Computed values

CuYSTe in P21/c, monoclinic by DFT-r2SCAN => energy of formation -1.37 eV per atom
GaIrS in Pmn21, orthorhombic, neutral S on the Ir site (SIr), 24-atom cell by DFT-PBEsol => calculated widest gap near the Fermi level 0.211 eV, calculated gap between filled and empty levels 0.000 eV
thortveitite (Sc2Si2O7), Li replacing Si (LiSi), 1 in 6 by rSCAN => net spin moment of the cell 3 μB, largest spin moment on one atom 0.622 μB
In4Ni4Co4ZrHf3 in P-43m, cubic by DFT (LDA) => density of states within about 0.4 eV of the Fermi level 0.795 states/eV per atom, spin polarisation near the Fermi level -5.82 %, largest spin moment on one atom 0.361 μB
Y2MgTe4 (110) in C2/m, monoclinic, 12.2 Å film by DFT-r2SCAN => ionization potential 5.47 eV
ZrAs in Fm-3m, cubic by r2SCAN+D3(BJ)-ATM => volume 20.1 Å³ per atom [lab value: ZrAs (P63/mmc): volume = 20.16 Å³/atom (diffraction)]
Sb2OS2 (100) in Cmc21, orthorhombic, 3.9 Å film by HISS+SOC (remark: doubtful: the cells may differ in a second way, such as a distortion that only some of them made, so their differences needn't come from the stated change) => calculated band gap 2.35 eV
La5Ge2Te in Fmmm, orthorhombic by DFT (LDA) => density of states within about 0.4 eV of the Fermi level 1.110 states/eV per atom
GaAuAg2F6 (010) in C2/m, monoclinic, 17.1 Å film by DFT-HSE06 => calculated smallest direct gap 3.191 eV
TiNb2Ta3C6 in P1, triclinic, neutral C self-interstitial (C_i), 24-atom cell by DFT-HSE06 => density of states within about 0.4 eV of the Fermi level 0.250 states/eV per atom
AuZr2Ge2 in P4/mbm, tetragonal by DFT-HSE06 (remark: doubtful: it includes the strain energy of another functional's geometry) => energy of formation -0.70 eV per atom
NiPtF2 (11-20) in R-3m, rhombohedral, 8.4 Å film by mBEEF (remark: doubtful: the run may have ended in a false, metastable or unconverged electronic or spin state) => net moment 0.37 μB per atom
kononovite (MgNaSO4F), neutral missing O atom (VO) (site 1 of 2), 32-atom cell, from the pure elements by DFT-r2SCAN => defect formation energy 3.34 eV
CaY2ZrO6 in R3, Ti substituting for Y (site 2 of 2), 1 in 8 by MACE-MPA-0 (machine-learned potential) => substitution energy 2.07 eV
Pt4SSe5Te2 in Pm, neutral Pt vacancy (next to 1 S, 3 Se and 2 Te), 24-atom cell, from the pure elements by rev-vdW-DF2 => defect formation energy 2.36 eV
TiWNb2Si4 in Pmm2, orthorhombic, Mo replacing W (MoW), 1 in 4 by optPBE-vdW => density of states within about 0.4 eV of the Fermi level 0.550 states/eV per atom
Fe2Ba3O8 in R-3m, rhombohedral by DFT-r2SCAN => spin polarisation near the Fermi level 99.37 %, largest spin moment on one atom 2.380 μB
NbLiO2 in P63/mmc, hexagonal, Pt replacing Li (PtLi), 1 in 8 by DFT-HSE06 => calculated widest gap near the Fermi level 1.954 eV, calculated gap between filled and empty levels 0.000 eV
AlGa4N3P2 (100) in C2, monoclinic, 15.4 Å film by DFT-r2SCAN (remark: doubtful: it includes the strain energy of another functional's geometry) => surface energy 2.11 J/m²
AlFeMnTi in F-43m, cubic by PBEsol+DMFT => largest lasting moment of a d shell in the paramagnet 1.655 μB, largest instantaneous moment of a d shell 2.388 μB, mass enhancement of the quasiparticles 2.548
Ir2TaZrSi2 in P21/m, monoclinic, Mo replacing Ta (MoTa), 1 in 4 by HISS => density of states within about 0.4 eV of the Fermi level 0.329 states/eV per atom
Sn3Pb4Se2Te5 in Cm, monoclinic, neutral missing Te atom (VTe) (site 3 of 5), 42-atom cell, from the pure elements by optB88-vdW (remark: doubtful: it includes the strain energy of another functional's geometry) => defect formation energy 2.02 eV
GaZnFe4 (100) in C2/m, monoclinic, 10.5 Å film by DFT-PBEsol => surface energy 2.73 J/m²
WSSe in Pm, monoclinic, two-dimensional (2D) nanosheet, 4 layers by r2SCAN+D3(BJ) => mean electron mass 0.46 electron masses
SnZnCu2SeTe3 in Cm, monoclinic, neutral missing Sn atom (VSn), 32-atom cell, from the pure elements by PET-MAD-S 1.6 (machine-learned potential) => defect formation energy 2.30 eV
B8P2As2Bi3Sb in Pm, monoclinic by mBEEF (remark: doubtful) => mean electron mass 0.33 electron masses
RhIr2Mg6 (10-10) in P-3m1, trigonal, 7.8 Å film by DFT-HSE06 => work function 3.73 eV
Cu2Ni7 (11-20) in P-31m, trigonal, 4.3 Å film by DFT-PBEsol => net moment 0.50 μB per atom
Ag3Au2Pd2 in C2/m, monoclinic by DFT-PBEsol (remark: without LO-TO splitting) => top optical phonon 180 cm⁻¹
NpAsTe (100) in P4/nmm, tetragonal, 8.1 Å film by optB86b-vdW+SOC => net moment 1.11 μB per atom
SnTl2Te5 in Fmmm, orthorhombic, neutral Tl on the Te site (TlTe) (site 2 of 4), 32-atom cell, from the pure elements by DFT-r2SCAN (remark: doubtful) => defect formation energy 0.06 eV
Pt2CoFe in Pmmm, orthorhombic by DFT-PBEsol => lowest optical phonon at the zone centre (negative if imaginary) 85.53 cm⁻¹